Simulation summary

YZrPb (P4/nmm) by DFT (PBEsol) → cell volume per atom 25.9 Å^3/atom
GaAl5P5As (Cm), +2% (001) biaxial strain by r2SCAN+D3(BJ) → cell volume per atom 21.2 Å^3/atom
AgGa3As2Te2 (P-4m2) by DFT (PBEsol) → cell volume per atom 26.1 Å^3/atom
TiTaCr4 (F-43m) by HSE06 hybrid DFT → cell volume per atom 13.2 Å^3/atom
Zn2TiO4 (Pbam) by DFT (PBEsol) → cell volume per atom 10.6 Å^3/atom [measured: Zn2TiO4 (P4322): volume = 10.81 Å³/atom (diffraction)]
BaZnAgSnGe (Imm2) by r2SCAN meta-GGA → cell volume per atom 24.4 Å^3/atom
CdHgS2 (P-4m2), (2,2) superlattice by r2SCAN meta-GGA → cell volume per atom 25.7 Å^3/atom
PdZn7 (Fm-3m) by optB86b-vdW → cell volume per atom 14.2 Å^3/atom
LaAuAsH (P3m1) by DFT (PBEsol) → cell volume per atom 18.1 Å^3/atom
RbAu2PSe4 (I222) by rev-vdW-DF2 → cell volume per atom 29.0 Å^3/atom
Cd2Ag3 (Immm), ε_[001] = -3%, uniaxial by DFT (PBEsol) → cell volume per atom 17.6 Å^3/atom
delta′-NbN, +0.5% (11-20) biaxial strain by DFT (PBEsol) → cell volume per atom 10.5 Å^3/atom [measured: unstrained NbN (P63/mmc): volume = 10.55 Å³/atom (diffraction)]
Hg5S2Te3 (Imm2) by PET-OMat-S+D3(BJ) (machine-learned potential) → cell volume per atom 31.1 Å^3/atom
PdNiCuSn (I-4m2) by DFT (PBEsol) → cell volume per atom 14.0 Å^3/atom
RuAsO4 (I41md) by r2SCAN meta-GGA → cell volume per atom 10.1 Å^3/atom
Na2TiF6 (P-31m) by PET-MAD-S 1.6 (machine-learned potential) → cell volume per atom 12.7 Å^3/atom [measured: Na2TiF6 (P-3m1): volume = 13.93 Å³/atom (diffraction)]
B3N2As (I-4m2), at 5 GPa by GFN1-xTB (tight binding) → cell volume per atom 8.1 Å^3/atom
Ba2ZrGeO6 (P4/mmm) by rigid-ion Morse (force field) → cell volume per atom 13.5 Å^3/atom
Ga4N3Sb (P3m1) by PET-MAD-S 1.6 (machine-learned potential) → cell volume per atom 15.3 Å^3/atom
LaY3Ag2 (P4/mmm) by DFT (PBEsol) → cell volume per atom 26.3 Å^3/atom
BiCuO2 (P63/mmc) by PBEsol+U → cell volume per atom 17.3 Å^3/atom
Ta3Ru (Fm-3m) by PET-MAD-S 1.6 (machine-learned potential) → cell volume per atom 16.6 Å^3/atom
In2Ga2AlP5 (I-4m2) by GFN1-xTB (tight binding) → cell volume per atom 23.4 Å^3/atom
A15 Ta3Au, -1% (001) biaxial strain by EAM (force field) → cell volume per atom 18.7 Å^3/atom [measured: unstrained Ta3Au (Pm-3n): volume = 17.78 Å³/atom (diffraction)]